Simulation summary

Crystal, Symmetry, Case, Method, Remark, Result, lab value
ScPdGe, "P6̄2m, No. 189", -, MS-PBEl, -, mean density of states in a window of roughly ±0.2 eV centred on E_F 0.518 states/eV per atom, -
D019 Ni₃Sn, -, "+2.4% uniaxial strain along [1-100], other dimensions held", r2SCAN, -, ⟨d_NN⟩ 2.546 angstrom; minimum first-shell distance around Sn 2.624 angstrom; longest Sn–neighbour distance in the first coordination sphere 2.673 angstrom, -
HfVGa, "Imma, No. 74", -, r2SCAN, -, electron-phonon coupling constant λ 0.679; mean free path of electrons at 300 K 1.905 nm, -
Sc₃GeO, "Pm3̄m, No. 221", -, SCAN, -, cell volume per atom 16.2 Å³/atom, -
Ga₄Al₂N₃As₃, "P4̄m2, No. 115", -, PET-OMat-S (machine-learned potential), -, cell volume per atom 16.7 Å³/atom, -
BeTe, "P4₂/mnm, No. 136", -2% uniaxial strain along [110], HSE06, -, theoretical electronic band gap 2.52 eV, unstrained BeTe (F-43m): band gap 2.8 eV (indirect)
Ta4CN3, P2/m, -, BEEF-vdW, -, formation energy -0.89 eV per atom, -
InSnSb, "F4̄3m, No. 216", -, PBEsol, doubtful, mean density of states in a window of roughly ±0.4 eV centred on E_F 0.496 states/eV per atom, -
Na₂CdGeS₄, "I4̄, No. 82", -, SCAN, -, cell volume per atom 24.6 Å³/atom, -
alpha-Ti, P63/mmc, +1% uniaxial strain along [0001], PBEsol, -, "300 K lattice-scattering resistivity in the basal plane 47.88 μΩ-cm; ρ_c (phonon-limited, 300 K) 45.15 μΩ-cm; electron-phonon coupling constant λ 0.562; mean free path of electrons at 300 K 2.762 nm", "unstrained Ti (P63/mmc): resistivity 48 μΩ cm (single crystal, along c, 273 K), electron–phonon coupling constant 0.38 (empirical, from tunnelling, Tc and specific heat); unstrained Ti (hcp (α), P63/mmc): resistivity 46.9 μΩ cm (single crystal, in the basal plane, 300 K)"
AgIn₅, "P6̄2m, No. 189", -, HSE06, doubtful: it relaxed to a cell whose proportions differ from the given one's by over 8%, mean density of states in a window of roughly ±0.2 eV centred on E_F 0.378 states/eV per atom, -
MgAuPd₂, "P4/mmm, No. 123", -, HSE06, -, mean density of states in a window of roughly ±0.2 eV centred on E_F 0.267 states/eV per atom; avg. Fermi velocity v_F 8.876 10⁵ m/s; polycrystalline shear modulus in the Voigt-Reuss-Hill approximation 48.64 GPa; E_VRH 129.9 GPa; C11 181.6 GPa; C12 86.18 GPa, -